Calculated properties

According to MACE-MPA-0 (machine-learned potential), silver zinc tin sulfide [C2] has a volume of 24 Å³ per atom. At the DFT-PBEsol level, MnNiGe₄ [P4/mmm] shows a volume of 15 Å³ per atom. According to PBEsol+D3, CsRb₂Au₃Sb₂ [R3̄m] has a volume of 31 Å³ per atom. At the DFT-r2SCAN level, Hg₃RbK₂Bi₂ [P3m1] shows a volume of 37 Å³ per atom. At the DFT-PBEsol level, AgHg₂InSe₄ [C2] shows a volume of 28 Å³ per atom. At the SG4 level, Hf₂MoGe₂ [P4/mbm] shows a volume of 17 Å³ per atom. At the DFT-PBEsol level, Al₂TeS [P4/mmm] shows a volume of 21 Å³ per atom. At the DFT-HSE06 level, manganese sulfide [Fm3̄m] (remark: not the ground state) shows a volume of 18 Å³ per atom. In the lab, it shows a volume of 17.82 Å³/atom (diffraction).